First-principles data

[r2SCAN+U] MoF (#139): cell volume per atom = 22 A^3/atom
[r2SCAN] MgBe3O4 (#31): magnetic moment = 0.0 Bohr magnetons per atom
[HSE06] Tl2AgTaS4 (#15): theoretical bandgap = 2.7 eV
[r2SCAN+rVV10] CoMnO3(OH) (#6): formation energy from the elements = -1.6 eV/atom
[r2SCAN+rVV10] RbGd2AgS4 (#63): magnetic moment = 0.0 Bohr magnetons per atom
[PBE] Cs2PtC2 (#164): magnetic moment = 0.0 Bohr magnetons per atom
[PBEsol+DMFT at 600 K, paramagnetic] paramontroseite VO2, double counting: following, kelvin: 600: theoretical paramagnetic-phase band gap from dynamical mean-field theory = 0.0 eV, DMFT mass renormalization = 2.1, Sommerfeld constant per formula unit calculated within DMFT = 27.8 mJ/(mol K²), largest long-lived local moment along one axis in paramagnetic DMFT = 0.7 μB, maximum DMFT instantaneous local moment √⟨m_z²⟩ = 1.58 μB; vs experimental value: VO2 (phase not stated): band gap 0.61 eV (semiconducting phase, from analysis of transport data, electrical measurements)
[r2SCAN+U] MnV2O6 (#139): cell volume per atom = 28 A^3/atom; vs experimental value: MnV2O6 (C2/m): volume 11.39 Å³/atom (diffraction)
[r2SCAN+rVV10] Li2Nb3Tc3Te6 (P-6): magnetic moment = 0.0 Bohr magnetons per atom
[r2SCAN] K5BiO5 (#12): crystal density = 3.89 g/cm³, atomisation energy per atom = 3.22 eV/atom
[r2SCAN] CaB2O4 (Aea2): cell volume per atom = 11 A^3/atom; vs experimental value: CaB2O4 (Pccn): volume 10.35 Å³/atom (diffraction)
[r2SCAN] BeZrN2 (#156): crystal density = 5.00 g/cm³, energy relative to competing phases = 192 meV atom⁻¹, atomisation energy per atom = 6.14 eV/atom
[r2SCAN] ThCuPO (#129): cell volume per atom = 16 A^3/atom
[r2SCAN] Lu2ReO5 (#87): formation energy from the elements = -3.0 eV/atom
[r2SCAN] K2PbP4O12 (I4/mcm), no spin: crystal density = 3.66 g/cm³, atomisation energy per atom = 5.05 eV/atom; vs experimental value: K2PbP4O12 (tetragonal, I-4): density 3.524 g/cm³ (X-ray diffraction)
[HSE06] K2SnSe3 (#2): theoretical bandgap = 2.7 eV
[r2SCAN] Hf5Sn2Te3Se9 (#6): magnetic moment = 0.0 Bohr magnetons per atom
[HSE06] K2Cu2Te5 (#63): theoretical bandgap = 0.4 eV
[r2SCAN+U] K2FeO3 (#15): magnetic moment = 0.0 Bohr magnetons per atom
[r2SCANh] AgCuS (#63): theoretical bandgap = 1.6 eV; vs experimental value: AgCuS (room-temperature orthorhombic (beta), Cmc21): band gap 1.25 eV (powder, 300 K, diffuse reflectance)
[PBE] VIr2Zn (Fm-3m): cell volume per atom = 14 A^3/atom
[r2SCANh] RbMg6Se6Br (#44): magnetic moment = 0.0 Bohr magnetons per atom
[r2SCAN+rVV10] KTlHg3Se4 (#12): formation energy from the elements = -0.5 eV/atom
[r2SCANh] scheelite CaWO4: magnetic moment = 0.0 Bohr magnetons per atom